Simulation summary

GeSiC2 (Pmm2, No. 25) by PBEsol (remark: doubtful) -> lattice constant c 5.288 Å
Hf2ZrSnO8 (C2/m) by MACE-MPA-0 (machine-learned potential) -> volume 11.1 Å³ per atom
hcp Cu, biaxial ε_∥ = +2%, (0001) plane by r2SCAN -> density of states within about 0.2 eV of the Fermi level 0.309 states/eV per atom, mean Fermi velocity 10.41 10⁵ m/s, mean in-plane stress, positive in tension 5.332 GPa
HfSeO, two-dimensional structure by rSCAN (remark: doubtful) -> ionization potential 3.93 eV
YTiO3 (R-3c) by PBE -> density of states within about 0.2 eV of the Fermi level 0.367 states/eV per atom, spin polarisation near the Fermi level 88.44 %, largest spin moment on one atom 0.707 μB [lab value: YTiO3 (Pnma): ordered moment = 0.753 μB (for Ti, 2 K, neutron powder diffraction)]
Al3AsSb2 (P3m1, No. 156) by PET-OMat-S (machine-learned potential) -> volume 28.0 Å³ per atom
AlNbO4 (P21, No. 4) by PBE -> density 5.066 g/cm³, mean distance to the nearest neighbour 1.914 Å, lattice constant a 4.934 Å, lattice constant b 4.756 Å, lattice constant c 5.179 Å, β of the conventional cell 97.31 °
Rb4PF (P-6m2, No. 187) by PET-MAD-S 1.6 (machine-learned potential) -> lowest optical phonon at the zone centre (negative if imaginary) -92.95 cm⁻¹
Sn2GeMgO4, two-dimensional structure, uniaxially strained by +1.6% along a shortest lattice vector by r²SCAN+rVV10 -> hole mass (harmonic mean over directions) 4.071 m_e, energy relative to the unstrained cell 0.969 meV/atom, uniaxial stress, positive in tension 0.578 N/m
PbHgSe2 (P-6m2, No. 187) by PBE+D3(BJ) -> energy of formation -0.11 eV per atom
EuGe2-type BaSi2 by PBE+D3 (remark: doubtful) -> mean Fermi velocity 5.810 10⁵ m/s
MoNi4 (I4/m) by PBEsol -> density of states within about 0.2 eV of the Fermi level 1.017 states/eV per atom